DFT results

According to AM05, D019 MoCo3 (P63/mmc) has a magnetic moment of 0.21 μB per atom.
At the Stillinger-Weber (force field) level, Zn₃SeTe₂ (P3m1) (-2% biaxial strain in the (0001) plane) shows a ΔE vs. the undeformed cell of 9.894 meV/atom and an avg. in-plane stress (+ = tension) of -3.251 GPa.
According to PBE, Ga₂MnSi (Fm-3m) (remark: not the ground state) has a magnetic moment of 0.89 μB per atom.
At the LDA level, GaAl₂P₃ (Cc) (+2.4% biaxial strain in the (010) plane) (remark: doubtful) shows an effective mass of electrons of 0.34 m₀.
At the PBEsol+D3(BJ) level, Li6O2ClBr (P4/mmm) (+3.6% uniaxial strain along [001], other dimensions held) shows a calculated minimum direct band gap of 4.523 eV.
At the PBEsol level, Au₂GaAlO₄ (P-3m1) (on the lattice of In2GaAlO4) (remark: doubtful) shows a N(E) within ~0.2 eV of E_F of 0.082 states/eV per atom.
At the PBEsol level, a sheet of CuF2 (on the lattice of AgF2) shows a work function φ of 7.13 eV.
At the HSE06@PBE level, Ag₃PS₃ (R3c) (on the lattice of Ag3AsS3) shows a calculated VBM–CBM gap of 2.21 eV.
Experiment gives Ag (Fm-3m) a bulk modulus of 105 GPa (adiabatic). According to r2SCAN, hcp Ag (P63/mmc) has a K_0 of 102 GPa.
At the PBEsol level, AuCuSn₂ (P-3m1) (+3% biaxial strain in the (0001) plane, other dimensions held) shows an average nearest-neighbour interatomic distance of 2.698 Å, a shortest bond length from Au to its first coordination sphere of 2.618 Å and a longest Au–X distance (X = first-shell neighbor) of 2.894 Å.
According to HSE06, CsLiTe₂ (P6₃/mmc) has a calculated minimum direct band gap of 0.779 eV.
According to PBEsol, W₂Ni (I4/mmm) has a ρ_calc of 16.68 g/cm^3, an average nearest-neighbour interatomic distance of 2.642 Å, a unit-cell parameter a of 3.194 Å, a c-axis lattice parameter of 8.318 Å and an average distance from the Ni site to its 8 nearest neighbors of 2.642 Å.
When Gd2O3 (Ia-3) is measured, the volume is 15.70 Å³/atom (diffraction). According to rigid-ion Morse (force field), hexagonal Gd2O3 (P-3m1) has a volume of 14.9 Å³/atom.
As measured, ZnO (wurtzite, P63mc) has a bulk modulus of 139.4 GPa. At the PBE level, ZnO (F-43m) shows a K_0 of 127 GPa.
At the PET-OMat-S (machine-learned potential) level, TiPtNi₂Si₄ (Pm) shows a formation energy from the elements of -0.42 eV per atom.
According to PBEsol, GaAl₃N₄ (Pm) (+1% biaxial strain in the (010) plane) has a volume of 10.8 Å³/atom.
According to PBEsol, IrCoCu₂Al₄ (Cmm2) (+2.25% uniaxial strain along [010]) has a calculated VBM–CBM gap of 0.00 eV.
According to PBEsol, PdRuGe (P6₃/mmc) has a ρ_calc of 11.02 g/cm^3, an average nearest-neighbour interatomic distance of 2.536 Å, a unit-cell parameter a of 4.223 Å, a c-axis lattice parameter of 5.464 Å and an average distance from the Ru site to its 14 nearest neighbors of 2.786 Å.
At the PBEsol level, Cd5SeTe4 (R3m) shows an effective mass of electrons of 0.05 m₀.
According to PBE+D3(BJ), SnWS₃Se (P3m1) (-1% biaxial strain in the (0001) plane) has a volume of 19.8 Å³/atom.
According to revPBE+D3, GaAlSb₂ (Cm) has a hole eff. mass (directional harmonic avg.) of 0.108 m₀.
At the PET-OMat-S (machine-learned potential) level, InGaAlSb3 (P3m1) (remark: without LO-TO splitting) shows a highest phonon wavenumber at q = 0 (without LO–TO splitting) of 301 cm⁻¹.
According to PBEsol, SiGe (Cm) (-2.4% uniaxial strain along [010]) has a volume of 21.1 Å³/atom.
According to PBEsol, HfTaGe₂Si₂ (C2) has a N(E) within ~0.2 eV of E_F of 0.259 states/eV per atom.